DFT results

When Pb2HfSnO6 [I4mm] is calculated with DFT (PBEsol), the effective mass of electrons is 0.32 m_e.
We ran DFT (PBE) on ZrSi₃C₄ [P3m1] and found that its calculated band gap is 0.88 eV.
Measurements on NaOH (P21/m) find a volume of 10.98 Å³/atom (diffraction). We ran r2SCAN meta-GGA on α-NaOH (starting from the Cmcm structure) and found that its V/N is 10.3 Å³/atom.
When PtNi₃Ge₄ [Pm] is calculated with vdW-DF-cx, the DOS at EF is 0.364 states/eV per atom.
When CoSb₆Te₂ [P6̄2m] is calculated with DFT-LDA, the V/N is 25.3 Å³/atom.
Experimentally, unstrained MgO (Fm-3m) has a band gap of 7.83 eV. We ran HSE06@PBE on h-MgO [P63/mmc] (-2.4% biaxial strain in the (11-20) plane) and found that its calculated band gap is 5.03 eV.
We ran DFT (PBE) on Al4NPSb2 [R3m] and found that its average DOS within approximately ±0.2 eV of the Fermi level is 0.168 states/eV per atom.
We ran rVV10 on SbNbTe₄ [P6̄m2] and found that its average DOS within approximately ±0.2 eV of the Fermi level is 0.878 states/eV per atom.
We ran DFT (PBEsol) on Li₂AuSn [F4̄3m] and found that its frequency of the lowest Γ-point optical mode (negative values denote imaginary frequencies) is 116.3 cm⁻¹.
We ran DFT (PBE) on Co₁₀B₄CTe [I422] (ε_biax = -2% in the (001) plane) and found that its V/N is 9.2 Å³/atom.
We ran DFT (PBE) on ZrGe₂SiO₈ [C2] and found that its density is 3.022 g/cm^3, its mean nearest-neighbor separation is 1.722 Å, its lattice constant a is 7.555 Å, its b-axis lattice constant is 7.513 Å, its cell length c is 7.600 Å and its angle β between the conventional lattice vectors a and c is 90.47 degrees.
When LaCo₂C₂ [I4/mmm] is calculated with r2SCAN meta-GGA, the average DOS within approximately ±0.2 eV of the Fermi level is 0.458 states/eV per atom.
We ran Tersoff (force field) on Ge₁₁Si [Cm] (ε_biax = +1% in the (010) plane) and found that its V/N is 22.7 Å³/atom.
We ran HSE06 hybrid DFT on a sheet of CdMg3O4 and found that its calculated band gap is 3.00 eV.
We ran DFT (PBE) on MgMnGa₂As₂ [Pnma] and found that its maximum local spin moment is 2.850 Bohr magnetons.
When In₂NAs [P4̄m2] is calculated with DFT (PBEsol) (remark: doubtful), the average DOS within approximately ±0.2 eV of the Fermi level is 0.144 states/eV per atom.
Experimentally, HgTe (zinc blende, F-43m) has a highest zone-centre phonon of 116 cm⁻¹ (film, 1.5 K, resonant Raman scattering). We ran DFT-LDA on HgTe [P3₂21] (remark: doubtful: it relaxed to a cell whose proportions differ from the given one's by over 8%; without LO-TO splitting) and found that its highest optical phonon frequency at Γ is 149 cm⁻¹.
We ran DFT (PBEsol) on ordered Al₀.₂₅Ga₀.₇₅N [P3m1] and found that its V/N is 11.1 Å³/atom.
When post-perovskite CaIrO₃ (+1.6% biaxial (001) strain at constant perpendicular cell length) is calculated with DFT (PBEsol), the mean nearest-neighbor separation is 2.077 Å, the d_min(O–first shell) is 1.975 Å and the largest O–ligand distance in the first coordination shell is 2.050 Å.
We ran PET-OMAD-S (machine-learned potential) on Cu₂HgCl₄ [I4̄2m] (remark: without LO-TO splitting) and found that its highest optical phonon frequency at Γ is 245 cm⁻¹.
We ran PBE+U on NbTiO4 [Cmmm] and found that its calculated band gap is 0.00 eV.
As measured, Co (P63/mmc) has a C44 of 75.3 GPa (hcp, single crystal, 298 K). We ran PET-OMat-S (machine-learned potential) on hcp Co and found that its c44 is 80.29 GPa.
When ordered Sn₀.₅Ge₀.₅O₂ [P2/c] (ε_biax = +1% in the (001) plane) is calculated with DFT (PBE), the effective mass of electrons is 0.16 m_e.
When In₂AlSb₂As [P3m1] is calculated with DFT (PBEsol), the density is 5.199 g/cm^3, the mean nearest-neighbor separation is 2.639 Å, the lattice constant a is 4.429 Å, the cell length c is 10.81 Å and the average distance from the Sb site to its 4 nearest neighbors is 2.752 Å.
We ran HSE06 hybrid DFT on La₂CH₂ [I4̄m2] (4 GPa) and found that its calculated band gap is 0.00 eV.
We ran GW (G0W0 from PBE) on InAlS₃ [P6₃/mmc] (uniaxial [112̄0] strain of +1%) and found that its calculated band gap is 2.16 eV.
When Si [Ia3̄] (3 GPa) is calculated with PET-MAD-S 1.6 (machine-learned potential), the frequency of the lowest Γ-point optical mode (negative values denote imaginary frequencies) is 168.7 cm⁻¹.
We ran DFT (PBEsol) on CdMnTe₂ [Cm] (applied [100]–[010] shear of +2.25%) and found that its maximum local spin moment is 4.116 Bohr magnetons, its energy difference ΔE with respect to the unstrained lattice is 0.651 meV per atom and its shearing stress is 0.293 GPa.
We ran HSEsol on TiGeO4 [Cmmm] (+1% biaxial strain in the (010) plane, other dimensions held) and found that its calculated lowest direct band-gap energy E_dir is 2.731 eV.
We ran PET-OMat-S (machine-learned potential) on Ag₃Au₃Pb₂ [R3m] and found that its c11 is 85.66 GPa, its c12 is 70.62 GPa, its c13 is 60.98 GPa, its c33 is 94.97 GPa and its c44 is 2.55 GPa.
We ran optB86b-vdW on PbCaNb2O6 [P4/mmm] (remark: doubtful: it includes the strain energy of another functional's geometry) and found that its formation energy per atom is -2.61 eV atom⁻¹.
We ran WC on FeTaS₄ [P6̄m2] and found that its magnetization M is 0.24 μB per atom.